{"formula": "PdRu₇Si₄", "sg": "I4̄2m, No. 121", "xc": "HSE12", "atomic volume [Å^3/atom]": 14.3}
{"formula": "Au2HgTe2", "sg": "Pmmn", "xc": "SG4", "atomic volume [Å^3/atom]": 24.6}
{"formula": "CoNb₄", "sg": "I4/m, No. 87", "xc": "DFT-PBEsol", "atomic volume [Å^3/atom]": 16.1}
{"formula": "SrLiO2", "sg": "P4/mmm", "xc": "MACE-MPA-0 (machine-learned potential)", "atomic volume [Å^3/atom]": 13.8}
{"formula": "CsHIRb₃Te", "sg": "Imm2, No. 44", "xc": "hybrid DFT (HSE06)", "atomic volume [Å^3/atom]": 43.7}
{"formula": "SnF2", "sg": "C2/m", "xc": "r²SCAN+rVV10", "atomic volume [Å^3/atom]": 15.1, "measured": "SnF2 (P212121): volume = 18.11 Å³/atom (diffraction)"}
{"formula": "LaSc₂Zn", "sg": "P4mm, No. 99", "xc": "DFT (r2SCAN)", "atomic volume [Å^3/atom]": 25.3}
{"formula": "Bi₂Cs₂MgSr", "sg": "P4̄m2, No. 115", "xc": "DFT (r2SCAN)", "atomic volume [Å^3/atom]": 44.5}
{"formula": "AsCuK₂", "sg": "Cmcm, No. 63", "xc": "PET-OMat-S (machine-learned potential)", "atomic volume [Å^3/atom]": 28.5}
{"formula": "Ag₂NaSe₂Tl", "sg": "P3̄m1, No. 164", "xc": "WC", "atomic volume [Å^3/atom]": 23.6}
{"formula": "carbon", "sg": "R3̄m, No. 166", "case": "+2.4% uniaxial strain along [0001]", "xc": "GFN1-xTB (tight binding)", "atomic volume [Å^3/atom]": 8.8, "measured": "unstrained C (Fd-3m): volume = 5.67 Å³/atom (303 K, diffraction)"}
{"formula": "Co₂Si₂TaTi", "sg": "Amm2, No. 38", "case": "-3.6% biaxial strain in the (010) plane", "xc": "hybrid DFT (HSE06)", "atomic volume [Å^3/atom]": 12.6}
{"formula": "Al₃In", "sg": "Cmmm, No. 65", "xc": "r²SCAN+SOC", "atomic volume [Å^3/atom]": 18.5}
{"formula": "CFe₂Si₂Y₂", "sg": "C2/m, No. 12", "case": "at 1.5 GPa", "xc": "DFT (r2SCAN)", "atomic volume [Å^3/atom]": 15.1}
{"formula": "KNa₂OPS₃", "sg": "Cm, No. 8", "xc": "DFT-PBEsol", "atomic volume [Å^3/atom]": 21.7}
{"formula": "InTe", "sg": "Fm-3m", "case": "-2.4% biaxial strain in the (111) plane", "xc": "MACE-MPA-0 (machine-learned potential)", "atomic volume [Å^3/atom]": 30.5, "measured": "unstrained InTe (Fm-3m): volume = 29.22 Å³/atom (diffraction)"}